How well do first-principles methods describe chalcopyrite CdGeAs2 (I-42d)?

C12: calculated: r²SCAN+rVV10 49.2 GPa; SevenNet-0 (machine-learned potential) 44.86 GPa; vdW-DF2 29.9 GPa; PBE0 46.7 GPa; DFT-LDA 50.79 GPa; BLYP 30.8 GPa; optB86b-vdW 43.8 GPa; GGA-PBE 39.6 GPa; AM05 44 GPa; BEEF-vdW 36.1 GPa; GGA-PBEsol 47.6 GPa; HSE06 hybrid DFT 45.5 GPa; r2SCAN meta-GGA 46.19 GPa; B3LYP 38.2 GPa | lab: 59.6 GPa (chalcopyrite, single crystal, 290 K, ultrasonic wave velocity)
Young's modulus: calculated: PBE0 84.4 GPa; BEEF-vdW 65.6 GPa; DFT-LDA 80.5 GPa; r2SCAN meta-GGA 79.65 GPa; GGA-PBE 68.97 GPa; PET-MAD-S 1.6 (machine-learned potential) 76.61 GPa; HSE06 hybrid DFT 82.6 GPa; revTPSS 68.8 GPa; r²SCAN+rVV10 80 GPa; RPBE 65.8 GPa; GGA-PBEsol 74.9 GPa; rVV10 64 GPa; MS2 79.2 GPa; r²SCAN0 89.9 GPa | lab: 74 GPa; 76 GPa; 76.2 GPa
C33: calculated: vdW-DF2 55.6 GPa; rVV10 67.1 GPa; OFR2 82.2 GPa; optB86b-vdW 73.6 GPa; revPBE+D3 76.1 GPa; PBE0 85.4 GPa; GGA-PBEsol 80.13 GPa; r2SCAN meta-GGA 81.23 GPa; PET-MAD-S 1.6+D3(BJ) (machine-learned potential) 80.29 GPa; r²SCAN0 90.9 GPa; PBE+D3 75.7 GPa; GGA-PBE 71 GPa; DFT-LDA 86.24 GPa; HSE06 hybrid DFT 83.7 GPa | lab: 83.4 GPa (tetragonal, single crystal, 298 K)
Highest zone-center phonon (calculated without LO-TO splitting): calculated: GAM 233.8 cm⁻¹; SevenNet-l3i5 (machine-learned potential) 230.5 cm⁻¹; MACE-MPA-0 (machine-learned potential) 231.7 cm⁻¹; PET-OMat-S (machine-learned potential) 246.5 cm⁻¹; PET-OMAD-S (machine-learned potential) 255.7 cm⁻¹; SevenNet-0 (machine-learned potential) 224.6 cm⁻¹; SevenNet-l3i5+D3(BJ) (machine-learned potential) 242.9 cm⁻¹; GGA-PBEsol 258.2 cm⁻¹; DFT-LDA 263.6 cm⁻¹; PET-MAD-S 1.6 (machine-learned potential) 259.1 cm⁻¹; MACE-MPA-0+D3(BJ) (machine-learned potential) 250.8 cm⁻¹; r2SCAN meta-GGA 261.7 cm⁻¹; SOGGA 263.5 cm⁻¹; optB88-vdW 239.6 cm⁻¹ | lab: 273.7 cm⁻¹ (room-temperature micro-Raman)
C66: calculated: BLYP 31.5 GPa; DFT-LDA 41.2 GPa; vdW-DF2 27.4 GPa; B3LYP 35.5 GPa; LAK 35.7 GPa; MS2 40.3 GPa; GGA-PBE 34.7 GPa; r2SCAN meta-GGA 39.7 GPa; BEEF-vdW 32.4 GPa; PBE0 41.8 GPa; AM05 38.4 GPa; revTPSS 35 GPa; GGA-PBEsol 37.9 GPa; HSE06 hybrid DFT 40.9 GPa | lab: 42.3 GPa (single crystal); 40.8 GPa (tetragonal, single crystal, 298 K)
Shear modulus: calculated: DFT-LDA 31.1 GPa; r²SCAN+D4 31.3 GPa; GGA-PBEsol 28.9 GPa; OFR2 30 GPa; revTPSS 26.6 GPa; GGA-PBE 26.88 GPa; SCAN 31.2 GPa; optB86b-vdW 27.1 GPa; AM05 29.6 GPa; PBE0 33.1 GPa; r²SCAN0 35.1 GPa; r2SCAN meta-GGA 31 GPa; revPBE+D3 26.9 GPa; HSE06 hybrid DFT 32.4 GPa | lab: 29.5 GPa; 28 GPa